Crystal	Space group	Case	Method	Remark	Result	expt.
AgSbS2	Pnma	phosphorus substituting for antimony (P_Sb), 1 of 8 replaced	HSE	-	computed largest energy gap near the Fermi level 1.929 eV; computed E_LUMO − E_HOMO 1.929 eV	undoped AgSbS2 (phase not stated): band gap = 1.73 eV
Ag2AlAsS4	P1	P substituting for As, 1 in 4	GW (G₀W₀@r²SCAN)	doubtful: the cells may differ in a second way, such as a distortion that only some of them made, so their differences needn't come from the stated change	computed largest energy gap near the Fermi level 2.119 eV; computed E_LUMO − E_HOMO 2.119 eV	-
NiB2SiO6	R-3	Bi substituting for Ni, 1 in 7	vdW-DF-C09	-	computed largest energy gap near the Fermi level 1.319 eV; computed E_LUMO − E_HOMO 0.000 eV	-
Cd4HgZnSe6	P3m1	-	MN12-SX	-	computed largest energy gap near the Fermi level 1.005 eV; computed E_LUMO − E_HOMO 1.005 eV	-
ScOF	Fddd	neutral fluorine monovacancy (V_F), supercell of 48 atoms	HSE	-	computed largest energy gap near the Fermi level 4.464 eV; computed E_LUMO − E_HOMO 1.597 eV; net μ_spin per cell 1 μ_B; maximum local spin moment 0.107 μ_B	-
BaV3O8	P2_1/m	palladium substituting for vanadium (Pd_V) (site 3 of 3), 1 of 12 replaced	WC	-	computed largest energy gap near the Fermi level 0.719 eV; computed E_LUMO − E_HOMO 0.000 eV	-
tetragonal Rb2KInF6	-	germanium substituting for indium (Ge_In), 1 of 4 replaced	HSE	-	computed largest energy gap near the Fermi level 5.260 eV; computed E_LUMO − E_HOMO 1.542 eV; net μ_spin per cell 1 μ_B; maximum local spin moment 0.309 μ_B	-
t-Se	-	aluminum at a substitutional site (Al_Se), Al doping level: 5.56%	DFT-LDA	-	computed largest energy gap near the Fermi level 0.239 eV; computed E_LUMO − E_HOMO 0.000 eV	undoped Se (P3121): band gap = 1.8 eV (0 K)
KSrNb2O6F	Immm	-	HSE	-	computed largest energy gap near the Fermi level 3.396 eV; computed E_LUMO − E_HOMO 3.396 eV	-
MgZn7S5Se3	P3m1	arsenic substituting for sulfur (As_S) (site 5 of 5), 1 of 15 replaced	HSE	doubtful: the run may have ended in a false, metastable or unconverged electronic or spin state	computed largest energy gap near the Fermi level 2.435 eV	-
zinc-blende LiBr	-	-	HSE	-	computed largest energy gap near the Fermi level 6.199 eV; computed E_LUMO − E_HOMO 6.199 eV	LiBr (rock salt, Fm-3m): band gap = 7.6 eV (mostly low-temperature values)
In4Ga3P7	Cm	neutral gallium monovacancy (V_Ga) (site 2 of 3), supercell of 42 atoms	HSE	-	computed largest energy gap near the Fermi level 0.866 eV; computed E_LUMO − E_HOMO 0.000 eV	-
BaCaHf2O6	Imm2	neutral O vacancy (site 2 of 3), 30-atom cell	N12-SX	-	computed largest energy gap near the Fermi level 3.396 eV; computed E_LUMO − E_HOMO 1.767 eV	-
BeZn3Te4	P-4m2	-	GGA-PBEsol	-	computed largest energy gap near the Fermi level 1.696 eV; computed E_LUMO − E_HOMO 1.696 eV	-
Tl2ReBr6	C2/m	selenium substituting for bromine (Se_Br) (site 1 of 2), 1 of 24 replaced	HSE	not the ground state; doubtful	computed largest energy gap near the Fermi level 1.130 eV	-
La2CuSbS5	Ima2	-	HSE	-	computed largest energy gap near the Fermi level 2.473 eV; computed E_LUMO − E_HOMO 2.473 eV	band gap = 2.06 eV